Crystal, Space group, Theory, Remark, Result, measured
Mg₂LaCaGe₂, "P-3m1, No. 164", r2SCAN, -, mean Ca Bader volume 14.5 Å³; mean La Bader volume 26.1 Å³; mean Mg Bader volume 8.4 Å³; mean Ge Bader volume 42.6 Å³, -
Sr2CuAgN, P4/mmm, r2SCAN, -, interband contribution to ε_2 at 0.5 eV 6.8; interband contribution to ε_2 at 0.75 eV 6.1; interband contribution to ε_2 at 1 eV 7.2; interband contribution to ε_2 at 1.25 eV 6.4; interband contribution to ε_2 at 1.5 eV 6.1; interband contribution to ε_2 at 2 eV 7.1, -
C9H15N9OZn, Cc, r2SCAN+rVV10, -, m_e* along b 8.8 m0; effective mass m_n* for electrons 10° away from the a axis 9.5 m0, -
Y₅Ge₂B₈, "P4/mbm, No. 127", r2SCAN, "metallic, and in good metals electrons carry most of the heat", bulk-to-shear modulus ratio 1.23; longitudinal sound velocity 7.11 km/s; transverse speed of sound 4.44 km/s; Debye velocity 4.90 km/s; T_Debye 600 K; minimum lattice thermal conductivity κ_min 1.5 W/m·K, -
Al₂ZnSr₂, "Immm, No. 71", r2SCAN, -, L* (CIELAB colour) 82; colour parameter a* -1; colour coordinate b* 3; C* 3, -
La3IrO7, Cmcm, r2SCAN, -, number of 2p electrons per oxygen atom in filled states 4.8; mean energy of the filled oxygen 2p states measured from the valence band edge -3.07 eV, -
Y4AuGe8, Pmm2, r2SCAN, -, unscreened plasma energy of the conduction electrons 4.03 eV; minimum unscreened ħω_p over polarizations 1.33 eV; position of the lowest plasmon resonance 15.32 eV; plasmonic quality factor −ε_1/ε_2 at 633 nm 0.09; total solar absorptance of an opaque surface 41 %; luminous transmittance of a 10 nm thick film 23 %, -
ordered W₀.₅Mo₀.₅Rh₂, "C2/m, No. 12", r2SCAN, -, intensity reflection coefficient at 450 nm 69 %; intensity reflection coefficient at 550 nm 63 %; intensity reflection coefficient at 633 nm 67 %; intensity reflection coefficient at 650 nm 67 %, -
ZnMgY₃, "Cmcm, No. 63", r2SCAN, -, shear modulus μ 27.7 GPa; Young's modulus E 69.8 GPa; Poisson's ratio σ 0.26; density 4.42 g/cc; bulk modulus (K) 48.6 GPa; universal anisotropy factor A_U 1.4, -
VMgY₂O₆, "R-3, No. 148", r2SCAN+U, -, effective mass of electrons in the (001) plane 7.8 m0; m_e*[001] 3.6 m0, -
ordered Sr₀.₅Ca₀.₅, "Pmma, No. 51", r2SCAN, -, intensity reflection coefficient at 450 nm 61 %; intensity reflection coefficient at 550 nm 57 %; intensity reflection coefficient at 633 nm 59 %; intensity reflection coefficient at 650 nm 59 %, -
CuZn5, P-62m, r2SCAN, -, resistivity–mean free path product along the worst axis 12.5 ×10⁻¹⁶ Ω m², -
CrAlFeO₄, "C2/c, No. 15", r2SCAN+U, -, magnetic moment 0.14 μ_B/atom, -
β-antimony(III) oxide, -, r2SCAN, -, shear modulus μ 24.6 GPa; Young's modulus E 54.9 GPa; Poisson's ratio σ 0.12; density 5.66 g/cc; bulk modulus (K) 21.6 GPa; universal anisotropy factor A_U 1.4, "density = 5.67 g/cm³ (valentinite), bulk modulus = 27 GPa (powder, high-pressure X-ray diffraction)"
NiFe₂P₃O₁₂, "R-3c, No. 167", r2SCAN+U, -, saturation magnetization 0.62 T; DOS spin polarization at E_F 45 %, -
C₁₀H₁₂AgN₇O₃, "P-1, No. 2", r2SCAN+rVV10, -, hole effective mass along a direction 4° from [1−10] 2.7 m0; hole effective mass along a direction 9° from [01−1] 25 m0, -
Pa₂MgO₆, "Pnnm, No. 58", r2SCAN, -, formation energy relative to the convex hull 78 meV/atom; E_coh 7.09 eV/atom; density 7.17 g/cc; heat of formation with spin-orbit effects included -3.614 eV/atom, -
Al₄Na₁₄O₁₃, "P2₁/c, No. 14", r2SCAN, -, m_e* along b 0.43 m0; m_e* at 4° from the (100) plane normal 0.45 m0; effective electron mass at 4° to the c direction 0.46 m0, -
BaSnAs2, I4/mcm, r2SCAN+rVV10, -, intensity reflection coefficient at 450 nm 43 %; intensity reflection coefficient at 550 nm 41 %; intensity reflection coefficient at 633 nm 42 %; intensity reflection coefficient at 650 nm 41 %, -
SnPb₂Se₃, "Immm, No. 71", r2SCAN+rVV10, -, cell volume per atom 28.3 A^3/atom, -
AuNi₂Mn, "P4/mmm, No. 123", r2SCAN, -, distance between the nearest manganese and nickel atoms 2.63 angstrom; distance between the nearest nickel and gold atoms 2.63 angstrom, -
hafnium indium carbide, "R-3m, No. 166", r2SCAN, -, bulk modulus B_0 137 GPa, -
SrGeS₂, "Pm, No. 6", r2SCAN, -, unsigned quadrupole coupling constant (QCC) of Ge 75.3 MHz; max. NQR freq. (Ge) 12.5 MHz, -
Ir₄Hf₃Mg, "R-3m, No. 166", r2SCAN, -, wavelength of the reflectance dip 490 nm; reflectivity at the dip wavelength 35 %, -